First-principles data

PET-OMAD-S (machine-learned potential) gives GaAl$_{3}$Sb$_{2}$As$_{2}$ [Cmm2] a shear modulus (Hill average) of 32.34 GPa, a Young's modulus (Hill average) of 81.47 GPa, a highest zone-centre vibration of the computed cell of 348.9 cm⁻¹ and an energy of mixing from Al3GaSb4 and Al3GaAs4 in the P-43m structure of 24.98 meV/atom.
DFT-r2SCAN gives the neutral nitrogen interstitial in Ni$_{6}$CoMn [P4/mmm] (supercell of 32 atoms) a density of states within about 0.4 eV of the Fermi level of 0.811 states/eV per atom, a spin polarisation near the Fermi level of -59.47 %, a net spin moment of the cell of 37.2 μB and a largest spin moment on one atom of 3.593 μB.
HSE06@PBE gives the (10$\bar{1}$0) surface plane of wurtzite GaN (film 8.3 angstroms in thickness) a computed smallest direct gap of 2.850 eV. Measurements on bulk GaN (wurtzite, P63mc) find a band gap of 3.51 eV (2 K).
DFT-PBEsol gives an isolated sheet of Mo$_{2}$WS$_{6}$ an ionization energy of 5.89 eV.
WC gives the (110) surface plane of SnS [Pnma] (film 9.4 angstroms in thickness) (remark: doubtful) a computed smallest direct gap of 0.643 eV. Experimentally, bulk SnS (alpha-SnS, orthorhombic Pnma) has a smallest direct gap of 1.39 eV (single crystal, 27 K, spectroscopic ellipsometry).
rev-vdW-DF2 gives Ta substituting for W (next to 6 S) in WSeS [P3m1] (1 in 12) (remark: doubtful: it includes the strain energy of another functional's geometry) a substitution energy of -1.06 eV.
HSEsol predicts that the (11$\bar{2}$0) surface plane of Al$_{3}$NPAs [P3m1] (film 3.7 angstroms in thickness) has an ionization energy of 6.06 eV.
DFT-PBE predicts that the neutral tantalum vacancy in a sheet of MoTaSe$_{4}$ (supercell of 36 atoms) has a density of states within about 0.4 eV of the Fermi level of 0.400 states/eV per atom.
PET-OMat-S (machine-learned potential) predicts that the neutral lanthanum vacancy in Au$_{2}$La [Imma] (supercell of 24 atoms, under lanthanum-rich conditions) has a formation energy of 2.89 eV.
WC predicts that the (100) surface plane of TaCrO$_{4}$ [Pmn2$_{1}$] (film 7.6 angstroms in thickness) has an ionization energy of 5.14 eV.
rev-vdW-DF2 gives Fe$_{2}$PCl [P4mm] a density of states within about 0.2 eV of the Fermi level of 0.672 states/eV per atom, a mean Fermi velocity of 2.321 10⁵ m/s, a spin polarisation near the Fermi level of -23.64 % and a largest spin moment on one atom of 2.077 μB.
DFT-PBE gives the (11-20) surface of In4As3Sb [P3m1] (6.7 Å film) an electron affinity of 4.15 eV.
optB88-vdW predicts that Ti6V3WSi6 [P312] has a volume of 14.7 Å³/atom.
GFN1-xTB (tight binding) predicts that Ge$_{2}$Si$_{9}$C [P3m1] (remark: doubtful: the average over energy may be far from the value at the Fermi level itself, and can even change the other way) has a density of states within about 0.4 eV of the Fermi level of 0.154 states/eV per atom.
DFT-PBE predicts that a hafnium atom occupying a scandium lattice site in CoScLiH$_{5}$ [P4/nmm] (on 1 of 4 sublattice sites) (remark: doubtful: the moment doesn't fit the electron count, so bands are partly filled on this k-mesh) has a computed gap between filled and empty levels of 0.000 eV.
DFT-HSE06 predicts that the (11$\bar{2}$0) surface plane of 2H-AlP (film 15.5 angstroms in thickness) has a computed band gap of 2.64 eV. When bulk AlP (phase not stated) is measured, the band gap is 2.45 eV (approximate).
CHGNet 0.3.0 (machine-learned potential) gives the (11-20) surface of AlInN2 [R3m] (4.9 Å film) a surface energy of 0.95 J/m2.
DFT-PBE gives the (001) surface plane of PtCoGeSi [P2$_{1}$] (film 11.0 angstroms in thickness) a surface energy of 1.00 J/m2.
DFT-r2SCAN gives a sheet of ScSbSe2Te [R3m] (1 layer) (remark: doubtful) an ionization energy of 5.91 eV.
DFT-PBEsol predicts that the (010) surface plane of AgAu$_{2}$ [Immm] (film 6.1 angstroms in thickness) has a density of states within about 0.2 eV of the Fermi level of 0.312 states/eV per atom.
revPBE+D3(BJ) gives the neutral arsenic vacancy in BAlAs$_{2}$ [P$\bar{4}$m2] (32-atom supercell, referenced to the pure elements) (remark: doubtful: it includes the strain energy of another functional's geometry) a formation energy of 2.98 eV.
DFT-PBEsol gives a carbon atom occupying a nitrogen lattice site in TiN [I4/mmm] ((001)-oriented, in-plane biaxial strain of -0.75%, 1 of 16 sites doped) a density of states within about 0.4 eV of the Fermi level of 0.395 states/eV per atom.
DFT (LDA) gives a cadmium atom occupying an indium lattice site in GaInSe$_{2}$ [P$\bar{3}$m1] (on 1 of 8 sublattice sites) (remark: doubtful) a net spin moment of the cell of 0.466 μB and a largest spin moment on one atom of 0.039 μB.
MACE-MPA-0 (machine-learned potential) predicts that the neutral aluminum vacancy (site 1 of 2) in Al$_{2}$GaInN$_{4}$ [Pm] (32-atom supercell, referenced to the pure elements) has a formation energy of 8.18 eV.
DFT-PBEsol predicts that a substitutional phosphorus impurity in diamond cubic Si (on 1 of 54 sublattice sites) (remark: doubtful) has a substitution energy of 0.11 eV.
DFT-PBE gives GeSi$_{11}$ [P$\bar{4}$m2] a lattice constant a of 3.889 Å and a lattice constant c of 16.48 Å.
DFT (LDA) gives NiPtSi$_{2}$ [Pmn2$_{1}$] (remark: doubtful: it includes the strain energy of another functional's geometry) a formation energy of -0.62 eV/atom.
DFT (LDA) gives the (001) surface plane of Ni$_{3}$Pt [C2/m] (film 8.5 angstroms in thickness) a net magnetic moment of 0.61 μB/atom.
DFT (LDA) gives the neutral tin vacancy in GeSi$_{2}$C$_{2}$Sn [I$\bar{4}$m2] (30-atom supercell, referenced to the pure elements) (remark: doubtful: it includes the strain energy of another functional's geometry) a formation energy of 3.40 eV.
DFT-HSE06 predicts that the (110) surface plane of zinc-blende AlN (film 6.2 angstroms in thickness) has a computed band gap of 3.67 eV. As measured, bulk AlN (zinc blende, F-43m) has a band gap of 5.34 eV (indirect).
DFT (LDA) gives a silicon atom occupying an arsenic lattice site (site 2 of 4) in AlIn$_{5}$P$_{2}$As$_{4}$ [Pm] (on 1 of 8 sublattice sites) (remark: doubtful: it includes the strain energy of another functional's geometry) a substitution energy of 1.47 eV.
revTPSS gives Hg substituting for B in GaB2Al3N6 [P31m] (25% Hg) a net spin moment of the cell of 1 μB and a largest spin moment on one atom of 0.175 μB.